formula, space group, case, method, theoretical energy gap [eV], observed
Pd2SbZr, P63/mmc, -, HSE06, 0.00, -
ordered BCl1.5I1.5, P-6, under 0.5 GPa, B3LYP, 3.96, -
ordered Au2Sn0.5Ge0.5Sb, P2/m, -, r2SCAN, 0.00, -
PdPtRu6, Fm-3m, -, HSE06, 0.00, -
C2H2N6O4, P21/c, under 6 GPa, HSE06+D3(BJ), 4.62, -
Cd2Hg3S6Zn, Cm, under 2 GPa, HSE06, 1.33, -
Nb2PtS4Se2, C2/m, -, HISS, 0.00, -
NaAgZn2F6, P4/mmm, -, HSE06, 4.37, -
orthorhombic CuO2Sr, -, uniaxial [010] strain of +2%, PBEsol, 0.00, "CuO2Sr (Cmcm): optical gap 1.42 eV (roughly, for light polarised along the Cu–O chains, at 300 K, by optical absorption and photoreflectance, on a single crystal)"
BiIn, P2/m, "P2/m-type order, 42% pairs of dissimilar atoms", SCAN, 0.00, -
Nb2Sb4Sn4TaV, I4mm, -, PBEsol+DMFT, 0.00, -
O2Si, P21, -, r2SCAN, 6.32, O2Si (amorphous): band gap 8.9 eV (approximate)